| compound | symmetry | case | method | result | experiment |
|---|---|---|---|---|---|
| GeI2 | P-3m1 | 2D sheet, 4L | HSE12s | theoretical direct band gap 2.671 eV | - |
| Rb2ZnGe | Cmcm | - | HSE03 | theoretical direct band gap 0.744 eV | - |
| BiCoO3 | Pnma | (001) surface, 10.6 Å film | HSE12+SOC | theoretical direct band gap 2.119 eV | - |
| Hf3S2SeTe3 | P31m | 2D sheet, 1 layer thick | r2SCAN+rVV10 | theoretical direct band gap 0.917 eV | - |
| PbCd2ZnSe4 | Cm | (010) facet, 6.4 Å thin film | LDA | theoretical direct band gap 1.516 eV | - |
| Cs6AlSb3 | P2_1/m | (010) facet, 6.4 Å thin film | HSE06 | theoretical direct band gap 0.768 eV | - |
| BiInS3 | Pnma | - | HSE06 | theoretical direct band gap 2.583 eV | BiInS3 (Pnma): band gap = 1.3 eV (film, 500 nm, optical absorption) |
| InSb5Se4Te5 | Cm | 2D sheet, 1 layer thick | LDA | theoretical direct band gap 0.681 eV | - |
| CsLiCdO2 | P-1 | (010) facet, 22.5 Å thin film | HSE06 | theoretical direct band gap 2.641 eV | - |
| HgSe | Pnma | 2D sheet, 1 layer thick | rVV10 | theoretical direct band gap 0.921 eV | bulk HgSe (F-43m): band gap = 0.0 eV (zero-gap material) |
| FrNaH2 | P4/nmm | - | HSE06 | theoretical direct band gap 3.683 eV; hole effective mass (harmonic mean over directions) 1.357 m0 | - |
| AlHfNbO6 | P4_2nm | (100) facet, 7.0 Å thin film | r2SCAN | theoretical direct band gap 2.864 eV | - |